First-principles data

(20-1) K2Cd3GeP4 surface (Cm) by r2SCAN => surface energy σ 0.36 J m-2
perovskite BaZrS3 (Pnma) by r2SCAN => K0 76 GPa
ordered In0.5Al0.5N (P3m1), elements: metals by r2SCAN => lowest antisite pair formation energy -1.01 eV
dibarium trisilicate (P2_1) by PBEsol ΔSCF, scaled to measurement => predicted lowest Ce³⁺ 4f → 5d excitation energy 3.93 eV
NaLi2Bi (P-3m1) by r2SCAN+rVV10 => enthalpy of formation -0.58 eV atom⁻¹
PNF2 (Cmc2_1) by r2SCAN+rVV10 => density 2.62 g cm⁻³, formation energy with respect to competing phases -83 meV/atom, atomisation energy per atom 4.47 eV atom⁻¹; vs expt.: PNF2 (monoclinic, high-temperature form, P21/c): density 2.2 g/cm³ (pycnometry)
SrGaGe (P6_3/mmc) by r2SCAN => average volume per atom 24.9 A^3/atom
MgCdZn2S4 (I-42m) by r2SCAN+rVV10 => enthalpy of formation -1.08 eV atom⁻¹
(102) CsPb2I5 surface (I4/mcm) by r2SCAN+rVV10 => surface energy σ 0.22 J m-2
MgAl2Te4 (I-4) by an optimally tuned hybrid (PBE-based) => tuned SR EXX fraction 38.3 %, mean-square spread of the Wannier orbital chosen for optimal tuning 2.93 Å²
(0001) Bi3SbTe6 surface (R-3m) by r2SCAN+rVV10 => surface energy σ 0.16 J m-2
SrSc7Cr8Te8O48 (P-1) by r2SCAN+U (remark: the magnetic order is undecided) => net magnetization 0.00 μ_B/atom
VCr2C2 (Cmcm) by r2SCAN => enthalpy of formation -0.17 eV atom⁻¹
Ni32B23As (Pm), no spin by r2SCAN => density 7.78 g cm⁻³, atomisation energy per atom 5.52 eV atom⁻¹, total DOS at the Fermi energy 0.396 per eV per atom
thiospinel CoRh2S4 (Fd-3m) by r2SCANh => net magnetization 0.00 μ_B/atom
magnesium niobate (P2_1/c) by HSE06 => enthalpy of formation -2.81 eV atom⁻¹; vs expt.: MgNb2O6 (Pbcn): formation enthalpy -2576 kJ/mol (powder, DSC heat of reaction of MgO with Nb2O5)
calcium imide (I4mm) by r2SCAN => enthalpy of formation -0.88 eV atom⁻¹
NbV3O8 (Cmmm) by HSE06 => theoretical bandgap energy 1.55 eV
Cs2NaGaF6 (R-3m) by r2SCAN+rVV10 => density 4.77 g cm⁻³, formation energy with respect to competing phases -37 meV/atom, atomisation energy per atom 4.23 eV atom⁻¹
BiS2 (C2/m) by vdW-DF3-opt2 => average volume per atom 23.8 A^3/atom
Fe3Ni12Ge (Im-3m) by r2SCAN => K0 209 GPa
MgCl2·2H2O (C2/m) by r2SCAN+rVV10 => net magnetization 0.00 μ_B/atom
Ba3(BO3)As (P63/mmc) by r2SCAN => density 4.91 g cm⁻³, formation energy with respect to competing phases -42 meV/atom, atomisation energy per atom 5.50 eV atom⁻¹
Hf2SnB (P6_3/mmc) by r2SCAN => net magnetization 0.00 μ_B/atom